First-principles data

We ran optB88-vdW on a (11-20)-oriented surface of Nb₂Ti₂C₃N [R-3m] (film thickness 7.7 Å) and found that its work function is 3.98 eV. We ran PBEsol on Hf substituting for Ta in ZnTa2O6 [P42/mnm] (1 in 8) and found that its energy of substitution is 0.81 eV. When Cd₄TeS₂Se [Cm] is calculated with HSE06, the volume per atom is 28.7 Å³/atom. We ran HSE06+D3(BJ) on a neutral sulfur-site vacancy (site 4 of 5) in TaHf₂S₅Te [P3m1] (36-atom supercell) and found that its average DOS within approximately ±0.4 eV of the Fermi level is 0.324 states/eV per atom. When a 2D sheet of orthorhombic GeS [Pnma] (1 monolayer) is calculated with r2SCAN+rVV10, the nearest-neighbor distance averaged over all atoms is 2.405 Å, the thickness d from the bottommost to the topmost atom is 2.608 Å, the a is 3.538 Å and the lattice constant b is 4.581 Å. We ran PBEsol on vanadium-site hafnium in L12 Ir₃V (1 out of 8) and found that its energy of substitution is -1.08 eV. We ran PBEsol on the (110) surface of TiW [Cmme] (3.9 Å film) and found that its work function is 4.03 eV. When Ga₆RhLa [P4/mmm] is calculated with r2SCAN+SOC, the average DOS within approximately ±0.4 eV of the Fermi level is 0.310 states/eV per atom. We ran PBEsol on Bi₂Mn₂Ba [P2₁/m] (remark: not the ground state) and found that its average DOS within approximately ±0.4 eV of the Fermi level is 0.800 states/eV per atom, its spin polarisation in the vicinity of the Fermi level is -23.87 %, its VRH shear modulus G is 23.16 GPa, its Hill-averaged Young's modulus is 58.76 GPa, its largest single-site spin moment (m_max) is 3.626 Bohr magnetons and its VRH Poisson's ratio is 0.268. Experimentally, Bi2Mn2Ba (I4/mmm) has an ordered moment of 3.83 μB (for Mn, at 4 K, by neutron diffraction, on a single crystal). We ran HISS on a (001)-oriented surface of In₄Ag [I4/m] (film thickness 9.8 Å) (remark: doubtful: the cells may differ in a second way, such as a distortion that only some of them made, so their differences needn't come from the stated change) and found that its work function is 4.06 eV. When SrLaAgZn [Pm] is calculated with PBEsol, the average DOS within approximately ±0.4 eV of the Fermi level is 0.934 states/eV per atom and the energy of mixing ΔE_mix (reference states: Sr₂AgZn and La₂AgZn, both in space group Amm2) is 28.94 meV/atom. When scandium-site lutetium in Rh₂Sc₃Mg₃ [P-62m] (1 out of 9) is calculated with PBEsol, the energy of substitution is 0.13 eV. When Al substituting for Ge in La4Ge2As [I-42d] (1 in 8) is calculated with r2SCAN+SOC (remark: doubtful: it includes the strain energy of another functional's geometry), the energy of substitution is 1.73 eV. We ran PET-MAD-S 1.6 (machine-learned potential) on a (11-20)-oriented surface of Zr₄CN₃ [P-3m1] (film thickness 8.0 Å) and found that its E_surf is 2.67 J/m2. When Ni₅Sc [P6/mmm] is calculated with PBEsol, the volume per atom is 12.3 Å³/atom. Experiment gives it a volume of 12.34 Å³/atom (diffraction). When In₁₂Os₃Fe [Amm2] is calculated with AM05, the theoretical band gap is 0.22 eV.